{"formula": "Ta3MoW4", "sg": "P4/mmm, tetragonal", "xc": "PET-OMAD-S (machine-learned potential)", "volume [Å³ per atom]": 16.3}
{"formula": "ordered Rb0.5K0.5SbF4", "sg": "C2, monoclinic", "xc": "BEEF-vdW", "volume [Å³ per atom]": 20.6}
{"formula": "aluminum orthophosphate", "sg": "P2_1, monoclinic", "case": "(001) plane strained biaxially by -2.4%", "xc": "LDA", "volume [Å³ per atom]": 13.7, "measured": "unstrained AlPO4 (P3221): volume = 12.88 Å³/atom (298 K, diffraction)"}
{"formula": "layered antiperovskite Li7O2Br3", "sg": "I4/mmm, tetragonal", "xc": "PET-OMat-S (machine-learned potential)", "volume [Å³ per atom]": 14.3, "measured": "volume = 14.66 Å³/atom (diffraction)"}
{"formula": "Al3As2Sb", "sg": "I-4m2, tetragonal", "case": "(001) plane strained biaxially by -1.5%", "xc": "PBEsol", "volume [Å³ per atom]": 24.5}
{"formula": "TiWPtCu", "sg": "Pmmm", "xc": "r2SCAN+rVV10", "volume [Å³ per atom]": 14.3}
{"formula": "ScOCl", "sg": "Pmmn", "xc": "rev-vdW-DF2", "volume [Å³ per atom]": 18.6}
{"formula": "InGa5As6", "sg": "Pmm2", "xc": "GFN1-xTB (tight binding)", "volume [Å³ per atom]": 24.2}
{"formula": "silver aluminium telluride", "sg": "P-4m2, tetragonal", "xc": "PET-OMAD-S (machine-learned potential)", "volume [Å³ per atom]": 30.1, "measured": "AgAlTe2 (I-42d): volume = 29.31 Å³/atom (diffraction)"}
{"formula": "LuPtP", "sg": "P-6m2, hexagonal", "xc": "PBEsol", "volume [Å³ per atom]": 17.8}
{"formula": "ordered Ba0.5Sr0.25Ca0.25Se", "sg": "P2/m, monoclinic", "xc": "r2SCAN", "volume [Å³ per atom]": 32.5}
{"formula": "Rb2NaRhI4Br2", "sg": "C2/m, monoclinic", "xc": "PBEsol", "volume [Å³ per atom]": 37.2}
{"formula": "Ti2CuAg3", "sg": "P-6m2, hexagonal", "case": "(11-20) plane strained biaxially by -1.5%", "xc": "HSE03", "volume [Å³ per atom]": 15.9}
{"formula": "La4SnP", "sg": "P4/mmm, tetragonal", "xc": "PET-MAD-S 1.6 (machine-learned potential)", "volume [Å³ per atom]": 32.7}
{"formula": "TaZr3", "sg": "Pmm2", "xc": "PBEsol", "volume [Å³ per atom]": 20.9}
{"formula": "RhCoP", "sg": "F-43m, cubic", "xc": "PBEsol", "volume [Å³ per atom]": 12.5}
{"formula": "ordered AgInSe1.5S0.5", "sg": "Pm, monoclinic", "case": "uniaxial strain ε = +2% along [010]", "xc": "HSE06", "volume [Å³ per atom]": 28.0}
{"formula": "Ti2GaC", "sg": "R3m", "xc": "HSE06", "volume [Å³ per atom]": 13.5}
{"formula": "Ni3AgN", "sg": "Pm-3m", "case": "+3% biaxial strain in the (001) plane", "xc": "TM", "volume [Å³ per atom]": 11.2}
{"formula": "copper diphosphide", "sg": "P2_1/c, monoclinic", "xc": "PBEsol", "volume [Å³ per atom]": 15.6, "measured": "volume = 16.14 Å³/atom (diffraction)"}
{"formula": "copper germanide", "sg": "Pm-3m, cubic", "xc": "vdW-DF3-opt2", "volume [Å³ per atom]": 12.4}
{"formula": "ordered KTa0.5Nb2.5O8", "sg": "P1, triclinic", "xc": "PBEsol", "remark": "doubtful: the cell isn't fully relaxed", "volume [Å³ per atom]": 13.1}
{"formula": "Ti3C2Ge", "sg": "P63/mmc", "case": "+1.6% biaxial strain in the (0001) plane", "xc": "SevenNet-l3i5 (machine-learned potential)", "volume [Å³ per atom]": 12.7}
{"formula": "HfV3P2", "sg": "I4mm, tetragonal", "xc": "PET-OMat-S (machine-learned potential)", "volume [Å³ per atom]": 14.0}
{"formula": "ceria (cerium(IV) oxide)", "case": "(001) plane strained biaxially by -2.4%", "xc": "r2SCAN", "volume [Å³ per atom]": 12.9, "measured": "unstrained CeO2 (Fm-3m): volume = 13.20 Å³/atom (diffraction)"}
{"formula": "Ca2PtFeN", "sg": "P4/mmm", "xc": "HSE06", "volume [Å³ per atom]": 18.4}
{"formula": "Ti3C2Ta", "sg": "P6_3/mmc, hexagonal", "xc": "SevenNet-0 (machine-learned potential)", "volume [Å³ per atom]": 13.1}
{"formula": "ordered NaGa0.5Al0.5O2", "sg": "I-4, tetragonal", "xc": "mBEEF", "volume [Å³ per atom]": 12.5}
{"formula": "CsSnF3", "sg": "R3c", "xc": "r2SCAN+SOC", "volume [Å³ per atom]": 23.3, "measured": "CsSnF3 (P21/c): volume = 22.72 Å³/atom (296 K, diffraction)"}
{"formula": "In5Ga2Sb7", "sg": "I-4m2, tetragonal", "xc": "r2SCAN", "volume [Å³ per atom]": 33.4}
{"formula": "La2Cu2In", "sg": "Immm, orthorhombic", "xc": "PBEsol", "volume [Å³ per atom]": 22.8, "measured": "La2Cu2In (P4/mbm): volume = 24.39 Å³/atom (diffraction)"}
{"formula": "Ga3AsSb2", "sg": "Cmc2_1, orthorhombic", "xc": "r2SCAN", "volume [Å³ per atom]": 26.7}